Computed values

## lead hafnium oxide (PbHfO3) (No. 99), +0.8% [001] uniaxial strain
PBE results
calculated band gap: 2.3 eV
lab value: unstrained PbHfO3 (perovskite, Pbam): band gap = 3.4 eV (optical measurement)

## Ga6AlP2As5 (No. 160)
r²SCAN results
lattice constant a: 3.965 Å
lattice constant c: 67.96 Å
density: 4.748 g/cm³
mean distance to the nearest neighbour: 2.412 Å
shortest distance from As to its first shell of neighbours: 2.435 Å
longest distance from As to its first shell of neighbours: 2.454 Å

## La2RuAlO6 (I4/m)
MACE-MPA-0 (machine-learned potential) results
remark: without LO-TO splitting
highest zone-center phonon: 631 cm⁻¹

## α-Ti3C2Si
PBE results
density of states within about 0.4 eV of the Fermi level: 0.315 states/eV per atom

## BaSrMn2O6 (No. 187), +2.4% [1-100] uniaxial strain
r²SCAN results
remark: not the ground state; doubtful
hole mass (harmonic mean over directions): 3.189 m_e

## CsCl-type NiMn
revPBE results
magnetic moment: 2.2 μB per atom

## AlInGa2O6 (No. 164)
rSCAN results
remark: doubtful: it includes the strain energy of another functional's geometry
formation energy: -2.2 eV per atom

## Ca2ZrTiO6 (No. 87)
PBE results
volume: 12 Å³ per atom